DFT results

At the HSE06 level, the (100) Pb<sub>3</sub>Sn<sub>2</sub>Se<sub>2</sub>Te<sub>3</sub> surface (C2/m, No. 12) (12.8 Å thick film) shows a calculated minimum direct band gap of 0.773 eV.

According to r²SCAN+D4, a (010) slab of Ba2AuN2 (barium gold nitride) (C2/c) (4.3 Å film) (remark: doubtful: the gap is so narrow that the bands may be crossed or inverted) has a calculated minimum direct band gap of 0.064 eV.

According to HISS, the (001) surface of K2MgH3F (Immm) (13.3 Å film) has a calculated minimum direct band gap of 4.364 eV.

According to LDA, a (010)-oriented slab of PbS<sub>2</sub> (slab thickness of about 10 Å) has a calculated minimum direct band gap of 0.594 eV.

At the vdW-DF3-opt1 level, the (001) Ca<sub>3</sub>Ag<sub>2</sub>F<sub>8</sub> surface (P2/m, No. 10) (9.6 Å thick film) shows a calculated minimum direct band gap of 2.516 eV.

According to HSE06, Ga3PAs2 (Cmc21) has a calculated minimum direct band gap of 1.535 eV.

According to HSE06, a (110)-oriented slab of ordered In<sub>0.5</sub>Ga<sub>0.5</sub>As (slab thickness of about 8 Å) has a calculated minimum direct band gap of 1.733 eV.

At the HSE12s level, TiGeO<sub>4</sub> (C2/m, No. 12) shows a calculated minimum direct band gap of 5.269 eV.

According to PBEsol, the (10-11) surface of Ce2N2Se (P-3m1) (15.1 Å film) has a calculated minimum direct band gap of 0.901 eV.

According to HSE06, In<sub>2</sub>ZrI<sub>6</sub> (R-3, No. 148) (remark: doubtful: the run may have ended in a false, metastable or unconverged electronic or spin state) has a calculated minimum direct band gap of 2.031 eV.

According to HSE06, the (0001) Ba<sub>3</sub>IrC<sub>3</sub>N<sub>3</sub> surface (P6<sub>3</sub>/m, No. 176) (5.7 Å thick film) has a calculated minimum direct band gap of 0.986 eV.

At the LDA level, a sheet of MoSSe (Pmma) (2 layers) shows a calculated minimum direct band gap of 1.468 eV.

At the HSE06+D3(BJ) level, a 2D sheet of WSSe (Pmma, No. 51) (1-layer) shows a calculated minimum direct band gap of 2.133 eV and a hole effective mass (harmonic mean over directions) of 0.379 m_0. As measured, WSSe (alloy, P63/mmc) has an optical gap of 1.77 eV (1 layer, micro-photoluminescence peak).

According to N12, Li<sub>2</sub>RaSiS<sub>4</sub> (I-42m, No. 121) has a calculated minimum direct band gap of 3.017 eV.

At the HSE06 level, the (11-20) Na<sub>2</sub>ThP<sub>2</sub> surface (P-3m1, No. 164) (10.9 Å thick film) shows a calculated minimum direct band gap of 1.737 eV.

According to WC, YAl3O6 (C2/c) has a calculated minimum direct band gap of 4.738 eV.

At the HSE06 level, the (100) RbAu<sub>2</sub>AsS<sub>4</sub> surface (I222, No. 23) (9.3 Å thick film) shows a calculated minimum direct band gap of 2.195 eV.

At the PBEsol level, the (001) In<sub>2</sub>HfCl<sub>2</sub>Br<sub>4</sub> surface (C2/m, No. 12) (11.9 Å thick film) shows a calculated minimum direct band gap of 2.792 eV.

According to HISS+SOC, the (100) Ba<sub>2</sub>Bi<sub>2</sub>S<sub>5</sub> surface (C2/m, No. 12) (11.8 Å thick film) has a calculated minimum direct band gap of 1.206 eV.

According to HSE12s, MgGaAs (C2) has a calculated minimum direct band gap of 0.764 eV.

At the WC level, the (001) Ba<sub>2</sub>MgO<sub>3</sub> surface (C2/c, No. 15) (6.2 Å thick film) shows a calculated minimum direct band gap of 2.813 eV.

At the HISS level, the (001) surface of YBiO4 (P2/c) (8.2 Å film) shows a calculated minimum direct band gap of 3.454 eV.

According to HSEsol, the (010) IrSiTe surface (P2<sub>1</sub>/c, No. 14) (9.4 Å thick film) has a calculated minimum direct band gap of 0.508 eV.

At the HSE06 level, CdIn<sub>4</sub>P<sub>4</sub>Se (R3m, No. 160) shows a calculated minimum direct band gap of 1.239 eV.

At the r2SCAN level, the (110) KNaZnO<sub>2</sub> surface (C2/c, No. 15) (9.7 Å thick film) shows a calculated minimum direct band gap of 2.035 eV.

At the HSE06 level, the (100) Mg<sub>2</sub>CdS<sub>2</sub>Se surface (Cmc2<sub>1</sub>, No. 36) (18.5 Å thick film) shows a calculated minimum direct band gap of 3.497 eV.

At the HSE06 level, the (110) surface of K2NaIrH6 (Fm-3m) (11.3 Å film) shows a calculated minimum direct band gap of 3.273 eV.

At the HSE06 level, the (11-20) AuGaS<sub>2</sub> surface (R-3m, No. 166) (7.2 Å thick film) shows a calculated minimum direct band gap of 3.268 eV.

According to HISS, a sheet of AgNCO (P21/m) (1 layer) has a calculated minimum direct band gap of 5.176 eV and a hole effective mass (harmonic mean over directions) of 0.952 m_0.

At the HISS level, the (11-20) ordered PbSe<sub>0.4</sub>Te<sub>0.6</sub> surface (R-3m, No. 166) (8.9 Å thick film) shows a calculated minimum direct band gap of 1.663 eV.

At the HSEsol level, the (100) surface of Cs2PbCl2At2 (I4/mmm) (14.1 Å film) shows a calculated minimum direct band gap of 2.984 eV.

According to HSE06, ordered Mg<sub>0.4</sub>Zn<sub>0.6</sub>S<sub>0.8</sub>Se<sub>0.2</sub> (I-4m2, No. 119) has a calculated minimum direct band gap of 3.472 eV.